Simulation summary

Q: What does r²SCAN+rVV10 give for CdI2-type FeBr2?
A: The magnetization M is 1.33 μB/atom.
Experimentally, it has a saturation moment per atom of 1.416 μB (in a saturating field, 4.2 K, magnetization above the metamagnetic transition at 3.15 T).

Q: What does rVV10 give for neutral H in an interstitial position (H_i) in tetragonal Zr2As3Se in P4mm, No. 99 (24 atoms per supercell, pure elements as reference) (remark: doubtful: it includes the strain energy of another functional's geometry)?
A: The defect formation energy is 1.20 eV.

Task: estimate the PET-OMAD-S (machine-learned potential) result for a trigonal ordered Sn0.5Ge0.25Si0.25(11-20) slab in P3m1, No. 156 (4.2 Å slab, dangling bonds saturated with H).
Answer: surface energy γ relative to the bulk crystal and gas-phase H2 0.227 J/m²

Q: What does GGA-PBEsol give for the (110) surface of BaFe2S3 in Cmcm (13.2 Å film) (remark: doubtful)?
A: The electronic DOS in a window of about ±0.2 eV centered on the Fermi energy is 0.639 states/eV per atom.

Task: estimate the PBE+D3(BJ) result for a sheet of beta-GaS in P63/mmc (1 layer).
Answer: ionization energy 6.26 eV
In experiments on GaS (P63/mmc), the ionisation energy is 6.5 eV (ultraviolet photoemission in ultrahigh vacuum).

Task: estimate the r²SCAN result for a Si-I(111) slab (15.7 Å slab, dangling bonds saturated with H).
Answer: slab thickness between the outermost non-H nuclei 13.31 Å and d_min (non-H atoms only) 2.351 Å

Q: What does r²SCAN give for a monoclinic ordered Sb2S1.5Te1.5(010) slab in C2/m, No. 12 (6.1 Å slab)?
A: The work function is 4.66 eV.

Task: estimate the r²SCAN+SOC result for a 2D sheet of monoclinic HfTaSe4 in C2/m, No. 12 (2-layer stack).
Answer: electronic DOS in a window of about ±0.2 eV centered on the Fermi energy 0.367 states/eV per atom

Task: estimate the HSE06@PBE result for a (110)-oriented slab of KCl (approx. thickness 9 Å, Cs instead of the outermost K).
Answer: calculated smallest direct gap 5.085 eV

Q: What does GGA-PBEsol give for a hexagonal LaPd2In(10-10) slab in P63/mmc, No. 194 (8.0 Å slab)?
A: The nearest-neighbor distance averaged over all atoms is 2.750 Å, the vertical distance between the film's topmost and bottommost nuclei is 6.181 Å and the shortest interatomic distance d_min is 2.663 Å.

Task: estimate the PBE+D3(BJ) result for Ga replacing Sn (Ga_Sn) in trigonal TiSnTe4 in P3m1, No. 156 (site fraction 1/4).
Answer: ΔE_sub -0.10 eV

Q: What does GGA-PBE give for the (010) surface of HfWCo2Si2 in Pmc21 (7.1 Å film)?
A: The nearest-neighbor distance averaged over all atoms is 2.400 Å, the vertical distance between the film's topmost and bottommost nuclei is 5.835 Å and the shortest interatomic distance d_min is 2.285 Å.

Q: What does GGA-PBE give for a trigonal YAlInN3(11-20) slab in P3m1, No. 156 (9.7 Å slab)?
A: The ionization energy is 3.52 eV.

Task: estimate the GGA-PBE result for a neutral C interstitial in BaEuSi4 in P-3m1 (24-atom cell).
Answer: max. displacement of host atoms 0.697 Å

Task: estimate the revPBE result for an orthorhombic PtSi(010) slab in Pnma, No. 62 (7.2 Å slab).
Answer: work function 4.76 eV
When PtSi (Pnma) is measured, the work function is 4.97 eV.

Task: estimate the SCAN result for a rhombohedral ordered MgTe0.25Se0.75(11-20) slab in R3m, No. 160 (10.8 Å slab).
Answer: ionization energy 5.94 eV